Calculated properties

Crystal & Symmetry & Case & Functional & V/N [Å³/atom] & lab value \\
\hline
hexagonal tungsten monocarbide & - & +1.5% (10$\bar{1}$0) biaxial strain & GGA-PBEsol & 10.5 & unstrained WC (P-6m2): volume = 10.38 Å³/atom (300 K, diffraction) \\
ordered In$_{0.25}$Al$_{0.75}$As & P$\bar{4}$3m, no. 215 & - & GFN1-xTB (tight binding) & 22.6 & - \\
BN (boron nitride) & P$\bar{6}$m2, no. 187 & - & LDA & 8.5 & BN (F-43m): volume = 5.91 Å³/atom (diffraction) \\
CsO$_3$Cl & R3m, no. 160 & - & GGA-PBEsol & 19.4 & volume = 19.67 Å³/atom (298 K, diffraction) \\
Pt & Fm-3m & - & GFN1-xTB (tight binding) & 17.3 & volume = 15.09 Å³/atom (diffraction) \\
ordered Mg$_{0.25}$Cd$_{0.75}$Te & Cm, no. 8 & - & GGA-PBE & 35.5 & - \\
NiAs-type scandium monotelluride & P6$_3$/mmc, no. 194 & +2.4% axial strain in the [0001] direction & GGA-PBEsol & 24.6 & - \\
SnSi$_2$ & P3m1, no. 156 & - & PET-OMAD-S (machine-learned potential) & 24.5 & - \\
SbAuPdSn & P3m1, no. 156 & - & LDA & 20.8 & - \\
CaCN$_2$ (calcium carbodiimide) & R$\bar{3}$m, no. 166 & under 10 GPa & PET-OMAD-S (machine-learned potential) & 12.7 & CaCN2 (R-3m) at ambient pressure: volume = 14.54 Å³/atom (diffraction) \\
ordered GaSb$_{0.25}$As$_{0.75}$ & P$\bar{4}$3m, no. 215 & - & GGA-PBEsol & 24.1 & - \\
YCo$_2$Ge$_2$ & I4/mmm, no. 139 & - & PET-OMAD-S (machine-learned potential) & 15.2 & - \\
2H-LiNbS$_2$ & - & under 12 GPa & GGA-PBEsol & 13.8 & LiNbS2 (P63/mmc) at ambient pressure: volume = 15.49 Å³/atom (diffraction) \\
ZrGeC$_2$ & R3m, no. 160 & - & MACE-MPA-0 (machine-learned potential) & 14.4 & - \\
TaRuRhAl & P4mm, no. 99 & - & GGA-PBEsol & 14.4 & - \\
Li$_2$CuSb & F$\bar{4}$3m, no. 216 & +2% axial strain in the [111] direction & GGA-PBEsol & 15.5 & - \\
rhombohedral tetraaluminium tricarbide & - & - & r²SCAN & 11.4 & volume = 11.42 Å³/atom (diffraction) \\
K & Im-3m & at 1 GPa & r²SCAN & 62.6 & K (Im-3m) at ambient pressure: volume = 72.23 Å³/atom (78 K, diffraction) \\
PtCuAl$_2$ & P3m1, no. 156 & - & GGA-PBEsol & 14.4 & - \\
2H-stannic sulfide & P$\bar{3}$m1, no. 164 & -1.5% axial strain in the [1$\bar{1}$00] direction & PBEsol+D3 & 21.6 & - \\
Sc$_2$PC$_2$ & I4/mmm, no. 139 & - & r²SCAN & 12.7 & - \\
α-Mg3Bi2 & P-3m1 & - & LDA & 27.3 & - \\
RhAl (rhodium aluminide) & R$\bar{3}$m, no. 166 & - & GGA-PBE & 13.6 & - \\
ZnTe (zinc telluride) & - & under 4.5 GPa & GGA-PBE & 27.5 & ZnTe (F-43m) at ambient pressure: volume = 28.22 Å³/atom (diffraction) \\